- Sn2HfTiO6 in No. 225: r2SCAN D_calc 7.207 g/cm^3, mean NN distance 2.141 Å, lattice parameter a 8.020 Å, average distance from the Sn site to its 12 nearest neighbors 2.836 Å
- Ta2W3CrC6 in No. 8: PET-OMat-S (machine-learned potential) G_Hill 204.9 GPa, isotropic Young's modulus in the Voigt–Reuss–Hill (VRH) scheme 510.8 GPa, Hill-averaged Poisson ratio 0.246, isotropic aggregate VP 6.680 km s⁻¹, transverse sound velocity vt of the polycrystalline aggregate 3.874 km s⁻¹, Debye characteristic temperature from elastic data 584.2 K
- HfSiC2 in No. 160, (0001) in-plane biaxial strain of -1%: HSE06@PBE computed minimum direct band gap 2.073 eV
- YGa5N6 in No. 164, using the YSc5N6 cell parameters: r2SCAN mean NN distance 2.274 Å, average distance from the Ga site to its 6 nearest neighbors 2.266 Å
- metallic lead in No. 141: r2SCAN D_calc 10.71 g/cm^3, mean NN distance 3.215 Å, lattice parameter a 6.210 Å, c-axis lattice parameter 3.333 Å, average distance from the Pb site to its 6 nearest neighbors 3.254 Å [experimental value: Pb (Fm-3m): density = 11373 kg/m³ (293 K)]
- Fe6CoPd5 in No. 123: MACE-MPA-0 (machine-learned potential) (remark: without LO-TO splitting) highest phonon wavenumber at q = 0 (without LO–TO splitting) 225 1/cm
- WMoO4 in No. 187, +1% axial strain in the [1-100] direction: PBE+D3(BJ) (remark: without LO-TO splitting) highest phonon wavenumber at q = 0 (without LO–TO splitting) 717 1/cm
- Mg4SnSiO8 in No. 216, (001) in-plane biaxial strain of +3%: MACE-MPA-0 (machine-learned potential) strain energy 13.21 meV per atom, mean in-plane stress (negative in compression) 6.214 GPa
- Nb2CN in No. 156: r2SCAN average volume per atom 14 Å³/atom
- WMoSeTe3 in No. 156, ε_biax = +1% in the (0001) plane, all other strains zero: HSE06@PBE (remark: doubtful: the step to a band edge, which was taken from another method's bands, may not hold here) computed minimum direct band gap 1.177 eV
- bismuth scandate in No. 160, 2.5 GPa: PET-OMat-S (machine-learned potential) average volume per atom 15 Å³/atom [experimental value: BiScO3 (C2) at ambient pressure: volume = 13.73 Å³/atom (diffraction)]
- Mo4AlS8 in No. 216, (001) in-plane biaxial strain of +0.75%: PBEsol (remark: doubtful: the average over energy may be far from the value at the Fermi level itself, and can even change the other way) electronic DOS in a window of about ±0.4 eV centered on the Fermi energy 0.368 states/eV per atom, spin polarization near the Fermi level -12.72 %